{"formula": "NbNi6V", "sg": "C2/m", "case": "-1% strain applied along the [001] axis", "xc": "DFT (PBEsol)", "volume [Å³/atom]": 11}
{"formula": "1T-Se2Ti", "case": "+0.75% isotropic strain within the (0001) plane", "xc": "PBE+D3(BJ)", "volume [Å³/atom]": 21, "expt.": "unstrained Se2Ti (P-3m1): volume 21.80 Å³/atom (diffraction)"}